According to HISS, the (11-20) surface of V3PO7 in R3m (12.0 Å film) has a largest spin moment on one atom of 1.652 μB.
At the r2SCAN level, the (001) surface of NaMoF6 in Fm-3m (8.4 Å film) shows a largest spin moment on one atom of 0.584 μB.
At the r2SCAN level, a (111)-oriented surface of Cu3Au-type MnPd₃ (6.7 Å thick layer) shows a largest spin moment on one atom of 4.264 μB.
At the r2SCAN+rVV10 level, a (110)-oriented surface of SrReF₆ in Fm-3m (9.2 Å thick layer) shows a largest spin moment on one atom of 1.735 μB.
At the PBEsol level, a (010)-oriented surface of Ag₂Cr₂SiS₆ in C2/m (10.2 Å thick layer) (remark: not the ground state) shows a largest spin moment on one atom of 2.688 μB.
According to PBEsol, a (10-10)-oriented surface of Sn₂NiF₆ in P-3 (5.1 Å thick layer) has a largest spin moment on one atom of 1.651 μB.
According to N12, MnCu₂TeO₆ in R3 has a largest spin moment on one atom of 0.329 μB.
According to r2SCAN, Rb₂IrO₂F₄ in C2/m has a largest spin moment on one atom of 0.358 μB.
At the r2SCAN+rVV10 level, Fr₃MnO₄ in Imm2 shows a largest spin moment on one atom of 1.556 μB.
According to LDA+U, YCuF6 in R-3 has a largest spin moment on one atom of 1.133 μB.
At the r2SCAN level, the (10-10) surface of K2UF6 in P-62m (22.7 Å film) shows a largest spin moment on one atom of 1.698 μB.
According to r2SCAN, Cs₂NaCoF₆ in R-3m has a largest spin moment on one atom of 3.209 μB.
According to r2SCAN+rVV10, BaFeS₂O₈ in P-3 has a largest spin moment on one atom of 3.592 μB.
At the r2SCAN+rVV10 level, a (100)-oriented surface of AgNiO₂ (silver nickelate) in C2/m (10.4 Å thick layer) shows a largest spin moment on one atom of 0.828 μB.
At the HSE06 level, Sr₃CoZnO₆ in R-3c shows a largest spin moment on one atom of 1.043 μB.
According to r2SCAN, the (100) surface of CuNb2O6 in P-1 (3.6 Å film) (remark: not the ground state) has a largest spin moment on one atom of 0.674 μB.
At the HSE06 level, a thin film exposing the (11-20) face of RbMgCrBr₆ (thickness ~10 Å, Cl replacing the outermost Br atoms) shows a largest spin moment on one atom of 3.034 μB.
At the r2SCAN+D3(BJ) level, the (11-20) surface of La2ZnVO6 in R-3 (11.1 Å film) (remark: doubtful: the result may have an error that comes from the set-up or the analysis) shows a largest spin moment on one atom of 0.814 μB.
Experiment gives Ca4IrO6 (R-3c) an ordered moment of 0.42 μB (for Ir, 4 K, neutron powder diffraction). According to optB88-vdW, Ca4IrO6 in R-3c has a largest spin moment on one atom of 0.542 μB.
At the HISS level, a (0001)-oriented surface of Sr₃MnN₃ in P6₃/m (7.8 Å thick layer) shows a largest spin moment on one atom of 1.900 μB.
At the AM05 level, FeCo₃Al₂ in P4/mmm shows a largest spin moment on one atom of 2.756 μB.
At the PBEsol level, a neutral uranium monovacancy (V_U) in NaUO₄ in R-3m (24-atom supercell) shows a largest spin moment on one atom of 0.745 μB.
According to HSE06, EuMgBi₂ in Fmmm has a largest spin moment on one atom of 7.011 μB.
According to r2SCAN, Ca₂CoCuN₂ in Pmmm has a largest spin moment on one atom of 1.445 μB.